## Li8SnO6 (R-3)
PBE results
remark: doubtful
reciprocal of the direction-averaged inverse hole effective mass: 2.007 m_0

## InAl3N4 (Cm), -3% uniaxial strain along [010]
r2SCAN results
remark: doubtful
reciprocal of the direction-averaged inverse hole effective mass: 1.006 m_0

## Y2ScInN4 (Cccm)
r2SCAN results
remark: doubtful
reciprocal of the direction-averaged inverse hole effective mass: 0.528 m_0

## Al2TeSe (R3m)
LDA results
reciprocal of the direction-averaged inverse hole effective mass: 0.291 m_0

## GeSiO4 (P321), (0001) plane strained biaxially by +2%
SCAN results
remark: doubtful
reciprocal of the direction-averaged inverse hole effective mass: 2.235 m_0

## H2SeO4 (P212121), +1% [010] uniaxial strain
rev-vdW-DF2 results
remark: doubtful
reciprocal of the direction-averaged inverse hole effective mass: 4.838 m_0

## Y2SiGeO7 (Cm)
mBJ results
remark: doubtful
reciprocal of the direction-averaged inverse hole effective mass: 3.594 m_0

## La2LuAlO6 (C2/m)
PBE results
reciprocal of the direction-averaged inverse hole effective mass: 1.371 m_0

## In4TeSeS2 (P3m1), (0001) in-plane biaxial strain of +3%, no out-of-plane cell relaxation
PBE+D3(BJ) results
remark: doubtful: the gap is so narrow that the bands may be inverted
reciprocal of the direction-averaged inverse hole effective mass: 0.213 m_0

## cubic PbZrO3 (Pm-3m)
optB88-vdW results
remark: doubtful
reciprocal of the direction-averaged inverse hole effective mass: 1.652 m_0

## W2MoS3Se3, 2D form, strained +3% along both in-plane axes
GFN1-xTB (tight binding) results
reciprocal of the direction-averaged inverse hole effective mass: 1.182 m_0
energy difference ΔE with respect to the unstrained lattice: 19.59 meV/atom
average in-plane stress (tensile positive): 3.216 N/m

## ZnSiO3 (C2/m), -0.75% [010] uniaxial strain
PBEsol results
remark: doubtful
reciprocal of the direction-averaged inverse hole effective mass: 1.185 m_0

## K2SeOF4 (Cmcm)
SCAN results
reciprocal of the direction-averaged inverse hole effective mass: 6.350 m_0

## 8H-ZnS (P63mc)
r2SCAN results
reciprocal of the direction-averaged inverse hole effective mass: 0.436 m_0
expt.: ZnS (phase not stated): hole mass 0.57 m_e (average weighted mass)

## Li2HfWO6 (C2), +1.6% uniaxial strain along [001]
PBE results
remark: doubtful
reciprocal of the direction-averaged inverse hole effective mass: 2.432 m_0

## NaLiNb2O6 (R3)
PBEsol results
reciprocal of the direction-averaged inverse hole effective mass: 2.545 m_0

## InGaScAlO6 (Cm)
r2SCAN results
remark: doubtful
reciprocal of the direction-averaged inverse hole effective mass: 2.995 m_0

## Y2InGaO6 (P-6m2), +2% [1-100] uniaxial strain
PBEsol results
reciprocal of the direction-averaged inverse hole effective mass: 1.128 m_0
energy difference ΔE with respect to the unstrained lattice: 2.360 meV/atom
uniaxial stress (tension positive): 2.983 GPa

## GaAlAs2 (Cm), (001) plane strained biaxially by +2%
LDA results
reciprocal of the direction-averaged inverse hole effective mass: 0.138 m_0

## demicheleite-(Br) (BiSBr)
PBE+D3(BJ) results
remark: doubtful
reciprocal of the direction-averaged inverse hole effective mass: 0.732 m_0

## WMoS4 (P-6m2), -2% [11-20] uniaxial strain
PBE+D3(BJ) results
reciprocal of the direction-averaged inverse hole effective mass: 0.707 m_0
energy difference ΔE with respect to the unstrained lattice: 5.436 meV/atom
uniaxial stress (tension positive): -4.991 GPa

## Ag3PO3 (R3c)
PBE+D3 results
reciprocal of the direction-averaged inverse hole effective mass: 0.634 m_0

## Mg2CdZnO4 (C2)
PBEsol results
remark: doubtful
reciprocal of the direction-averaged inverse hole effective mass: 1.107 m_0

## BaAlSiH (P3m1), +1% biaxial strain in the (0001) plane
LDA (VWN) results
reciprocal of the direction-averaged inverse hole effective mass: 0.622 m_0

## AgCd2AlTe4 (Amm2)
PBEsol results
remark: doubtful: the gap is so narrow that the bands may be inverted
reciprocal of the direction-averaged inverse hole effective mass: 0.149 m_0

## Hf2Zr3S7Se3 (P3m1), (0001) plane strained biaxially by +3%
LAK results
reciprocal of the direction-averaged inverse hole effective mass: 0.917 m_0

## monoclinic Li2MnO3
mBJ results
reciprocal of the direction-averaged inverse hole effective mass: 2.894 m_0
largest atomic spin magnetic moment: 2.560 Bohr magnetons
expt.: ordered moment 2.345 μB (for Mn, 6 K, neutron powder diffraction)

## InF3 (Pm-3m), -1.2% biaxial strain in the (001) plane
PBEsol results
remark: doubtful
reciprocal of the direction-averaged inverse hole effective mass: 1.359 m_0

## Pb8SeTe7 (C2/m), -0.8% [010] uniaxial strain
LDA results
reciprocal of the direction-averaged inverse hole effective mass: 0.074 m_0
energy difference ΔE with respect to the unstrained lattice: 0.363 meV/atom
uniaxial stress (tension positive): -0.463 GPa

## Ba3ZrTi2O9 (Pmm2), at a pressure of 4 GPa
GLLB-SC results
remark: doubtful
reciprocal of the direction-averaged inverse hole effective mass: 1.484 m_0

## pyrochlore AgTaO3 (Fd-3m), -2.4% biaxial strain in the (110) plane
r2SCAN results
remark: doubtful
reciprocal of the direction-averaged inverse hole effective mass: 1.157 m_0
energy difference ΔE with respect to the unstrained lattice: 13.41 meV/atom

## ZrPtS2Se2, 2D form
GFN1-xTB (tight binding) results
reciprocal of the direction-averaged inverse hole effective mass: 1.411 m_0